tetragonal AlCu2BS4 (I-4) | SevenNet-0 (machine-learned potential) | lowest optical phonon frequency at Γ (imaginary shown as negative): 81.63 cm-1
tetragonal ordered HgS0.6Te0.4 (I-4m2) | LDA | lowest optical phonon frequency at Γ (imaginary shown as negative): 10.44 cm-1
tetragonal HgTl2SiSe4 (I-42m), strained +2.4% in shear between [110] and [001] | PBEsol | lowest optical phonon frequency at Γ (imaginary shown as negative): 23.83 cm-1
tetragonal ordered Mg0.5Zn0.5O (P4/mmm), at 10 GPa | PBEsol | lowest optical phonon frequency at Γ (imaginary shown as negative): 191.8 cm-1 | orientation-averaged phonon thermal conductivity at 300 K: 29.53 W m⁻¹ K⁻¹ | phonon thermal conductivity κph in the plane normal to c at 300 K: 29.90 W m⁻¹ K⁻¹ | κL along the c axis at 300 K: 28.79 W m⁻¹ K⁻¹ | average κL at 300 K (isotopically pure): 30.73 W m⁻¹ K⁻¹
YSc3Al4Si4 (Cm) | SevenNet-0 (machine-learned potential) | lowest optical phonon frequency at Γ (imaginary shown as negative): 114.4 cm-1
MgPdNiIn (F-43m) | PBEsol | lowest optical phonon frequency at Γ (imaginary shown as negative): 119.0 cm-1 | electron-phonon mass enhancement parameter λ: 0.319 | mean free path le of conduction electrons at 300 K: 14.03 nm
trigonal Al3In3Sb2As4 (P3m1), -1% isotropic strain within the (11-20) plane | MACE-MPA-0 (machine-learned potential) | lowest optical phonon frequency at Γ (imaginary shown as negative): 27.62 cm-1
rhombohedral ordered Si0.5Ge0.5 (R-3m), +3% isotropic strain within the (11-20) plane | PET-OMat-S (machine-learned potential) | lowest optical phonon frequency at Γ (imaginary shown as negative): 56.27 cm-1
Au3Ag2 (C2/m), +2.4% biaxial strain in the (001) plane, other dimensions held | PBEsol | lowest optical phonon frequency at Γ (imaginary shown as negative): 59.14 cm-1
tetragonal ordered ZnGe0.5Si0.5N2 (I-4) | PBEsol | lowest optical phonon frequency at Γ (imaginary shown as negative): 172.4 cm-1 | average ε∞: 5.592 | direction-averaged n(0): 2.365 | Δn (ne − no): -0.006
trigonal TiAs2O6Cl2 (P-3) | rVV10 | lowest optical phonon frequency at Γ (imaginary shown as negative): 70.31 cm-1
Rb4SeS5 (Cm) | PBEsol | lowest optical phonon frequency at Γ (imaginary shown as negative): 45.15 cm-1
Fe3Ir (Pm-3n) | SevenNet-0 (machine-learned potential) | lowest optical phonon frequency at Γ (imaginary shown as negative): 77.74 cm-1
trigonal Ir2Si3 (P-3m1) | HSE06 | lowest optical phonon frequency at Γ (imaginary shown as negative): 89.75 cm-1
tetragonal P3O4Br (P4/mmm) | MACE-MPA-0 (machine-learned potential) | lowest optical phonon frequency at Γ (imaginary shown as negative): -471.0 cm-1
hexagonal CuSr2LiAs2 (P-6m2) | PET-MAD-S 1.6 (machine-learned potential) | lowest optical phonon frequency at Γ (imaginary shown as negative): 90.74 cm-1 | orientation-averaged phonon thermal conductivity at 300 K: 3.679 W m⁻¹ K⁻¹ | phonon thermal conductivity κph in the plane normal to c at 300 K: 3.894 W m⁻¹ K⁻¹ | κL along the c axis at 300 K: 3.250 W m⁻¹ K⁻¹ | average κL at 300 K (isotopically pure): 3.722 W m⁻¹ K⁻¹
hexagonal Ag3CuTi2 (P-6m2) | SevenNet-l3i5 (machine-learned potential) | lowest optical phonon frequency at Γ (imaginary shown as negative): -46.51 cm-1
rhombohedral AlGa4BN6 (R3), uniaxial strain ∥ [0001]: +1% | r2SCAN | lowest optical phonon frequency at Γ (imaginary shown as negative): 165.0 cm-1 | average ε∞: 5.192 | direction-averaged n(0): 2.279 | Δn (ne − no): 0.075
δ-Ni2Al3 (P-3m1), uniaxial strain ∥ [11-20]: -2% | HSE06 | lowest optical phonon frequency at Γ (imaginary shown as negative): 204.5 cm-1
tetragonal CdTl2F4 (I4/mmm), constrained to the Tl2ZnF4 lattice | r2SCAN | lowest optical phonon frequency at Γ (imaginary shown as negative): -95.94 cm-1 | average ε∞: 3.518 | direction-averaged n(0): 1.876 | Δn (ne − no): 0.003
RuGa2 (Fddd), -2% biaxial strain in the (100) plane | r2SCAN | lowest optical phonon frequency at Γ (imaginary shown as negative): 68.21 cm-1 | orientation-averaged phonon thermal conductivity at 300 K: 9.563 W m⁻¹ K⁻¹ | average κL at 300 K (isotopically pure): 9.840 W m⁻¹ K⁻¹; vs measured: unstrained RuGa2 (Fddd): thermal conductivity = 7 W/(m K) (polycrystal, 95% dense, 295 K, laser flash)
pyrite-type magnesium peroxide, -1% isotropic strain within the (001) plane | PBEsol+D3(BJ) | lowest optical phonon frequency at Γ (imaginary shown as negative): 214.0 cm-1 | average ε∞: 3.055 | direction-averaged n(0): 1.748
cubic RhMnTiGe (F-43m), +1.6% isotropic strain within the (001) plane | HSE06 | lowest optical phonon frequency at Γ (imaginary shown as negative): 208.3 cm-1
Cu3N (Pm-3m), +2.4% biaxial strain in the (110) plane, other dimensions held | PBEsol | lowest optical phonon frequency at Γ (imaginary shown as negative): 82.30 cm-1